DFT results

Compound, Space group, Case, measured, Theory, Remark, Result
GeGa2Se2Te2, I-4m2, -, -, PET-OMat-S (machine-learned potential), -, atomic volume 25.8 A^3/atom
Ba3HfTi2O9, P4mm, uniaxial [001] strain of -2%, -, PBE, -, avg. transverse strain ε_T 0.510 %
K3LaI6, Fm-3m, -, -, r2SCAN, doubtful, hole effective mass (harmonic mean over directions) 1.421 m_e
ordered W0.5Mo0.5Co3, P-6m2, (0001) in-plane biaxial strain of +1%, -, PBEsol, -, (0001) out-of-plane strain -0.595 %
TiWO5, Pmc21, "ε_biax = +2% in the (001) plane, all other strains zero", -, PET-OMAD-S (machine-learned potential), -, ΔE vs. the undeformed cell 1.046 meV/atom; mean biaxial stress (tension positive) 0.694 GPa
T′-lanthanum copper oxide, I4/mmm, uniaxial [100] strain of +0.5%, -, PBE+D3, doubtful, density of states N(E) averaged over approximately E_F ± 0.2 eV 0.136 states/eV per atom
YHF, F-43m, cell parameters taken from ScHF, -, LDA, -, density of states N(E) averaged over approximately E_F ± 0.2 eV 0.327 states/eV per atom; ⟨v_F⟩ 5.162 10⁵ m/s
LaYAlGaO6, R3, -, -, PBE, -, bulk modulus B_0 156 GPa
W2MoC3Si3, I4mm, -, -, PBEsol, -, density of states N(E) averaged over approximately E_F ± 0.2 eV 0.381 states/eV per atom
YCoS3, Pm-3m, -, -, PET-OMat-S (machine-learned potential), -, lowest zone-centre optic mode frequency (negative when imaginary) -194.7 1/cm
Th3Ge2, P4/mbm, (001) in-plane biaxial strain of -2.25%, unstrained Th3Ge2 (P4/mbm): volume = 26.51 Å³/atom (diffraction), PBEsol, -, atomic volume 25.0 A^3/atom
YSc2In3N6, I4mm, -, -, LDA, doubtful: it includes the strain energy of another functional's geometry, configurational energy relative to the ordered P4mm structure containing 40% unlike pairs -5.535 meV/atom
half-Heusler MgNiBi, F-43m, at 2 GPa, "MgNiBi (MgAgAs type, F-43m) at ambient pressure: a = 6.162 Å", PBE, -, cell length a 6.217 Å; theoretical density 8.072 g/cm3; mean nearest-neighbour distance 2.692 Å; minimum first-shell distance around Bi 2.692 Å; longest Bi bond length in the first coordination shell 2.692 Å; volumetric strain -2.834 %
wurtzite CuCl, P63mc, -, "CuCl (F-43m): band gap = 3.35 eV (298 K, direct)", LDA, -, calculated direct band gap 0.417 eV
Cr2Nb3N5, P-6m2, -, -, LDA, -, E_form -1.21 eV atom⁻¹
ordered PtGe0.375Si0.625, Pm, (001) in-plane biaxial strain of -0.5%, -, SevenNet-l3i5 (machine-learned potential), -, atomic volume 16.0 A^3/atom
B4NP2As, Amm2, at 8 GPa, -, PBE, -, calculated E_gap 0.00 eV
eta-Cu2In, P63/mmc, -, -, LDA, -, density of states N(E) averaged over approximately E_F ± 0.2 eV 0.220 states/eV per atom
CsRbZrCl6, F-43m, -, -, PBE, -, bulk modulus B_0 9 GPa
ordered Ga0.25Al0.75N, Pm, sheared by +2.4% between the [100] and [010] axes, -, r2SCAN, -, electron effective mass 0.29 m_e
MoTaS3Se, P-6m2, cell parameters taken from MoReS3Se, -, PBE, -, net magnetic moment μ 0.00 μB per atom
BiSbTe3, R3m, uniaxial [11-20] strain of -3%, -, r2SCAN+D4, doubtful: the gap is so narrow that the bands may be crossed or inverted, calculated E_gap 0.08 eV
ordered W0.75Mo0.25Te2, P-6m2, uniaxial [11-20] strain of +1.2%, -, rev-vdW-DF2, -, ΔE vs. the undeformed cell 1.320 meV/atom; applied uniaxial stress (σ > 0 for tension) 1.411 GPa
Fe3CoPtNi, P3m1, (0001) in-plane biaxial strain of -1.5%, -, LDA, -, (0001) out-of-plane strain 0.890 %
CsCl-type MgPd, Pm-3m, +3% uniaxial strain along [001], -, LAK, doubtful, ΔE vs. the undeformed cell -1.694 meV/atom
orthorhombic indium(II) sulfide, -, (001) in-plane biaxial strain of -2.25%, "unstrained InS (Pnnm): smallest direct gap = 2.44 eV (single crystal, 300 K, optical measurements)", PBE0, -, calculated direct band gap 2.636 eV
germanium(II) selenide, -, "sheet, uniaxially strained in-plane by +0.8%, normal to a shortest lattice vector", -, PBE, -, mean nearest-neighbour distance 2.564 Å; distance between the outermost atomic planes 1.440 Å; minimum first-shell distance around Se 2.564 Å; longest Se bond length in the first coordination shell 2.573 Å; lateral strain ε_lat (in-plane) -0.162 %
w-boron nitride, -, uniaxial [11-20] strain of -2%, -, non-SCC DFTB (tight binding), -, ΔE vs. the undeformed cell 5.777 meV/atom; applied uniaxial stress (σ > 0 for tension) -14.96 GPa
InCu3O2, R-3m, at 7.5 GPa, -, PBEsol, without LO-TO splitting, ω_max(Γ) 609 1/cm
Mg5LaY4, P4/mmm, -, -, PBEsol, -, density of states N(E) averaged over approximately E_F ± 0.2 eV 1.224 states/eV per atom
BiSbGa2Te6, Pm, uniaxial [010] strain of -0.75%, -, PBE+D3(BJ), -, atomic volume 29.0 A^3/atom
Sn2SbTaO6, I4/m, -, -, r2SCAN, -, electron effective mass 0.39 m_e